Calculated properties

α-CsCl (Pm-3m), under biaxial strain of +0.75% in the (111) plane by r2SCAN -> cell volume per atom 35.8 Å³ per atom [lab value: unstrained CsCl (Pm-3m): volume 34.84 Å³/atom (diffraction)]
rock-salt NaCl (Fm-3m) by LDA -> computed direct band gap 5.043 eV [lab value: band gap 8.5 eV (NaCl structure, approximate value)]
rhombohedral Nb2CN (R-3m), (0001) plane strained biaxially by +3.6%, remaining dimensions unchanged by LDA -> computed energy gap 0.00 eV
orthorhombic Mo2C, under biaxial strain of +3% in the (001) plane by PBE -> longest Mo bond length in the first coordination shell 2.161 angstrom, (001) out-of-plane strain -2.303 %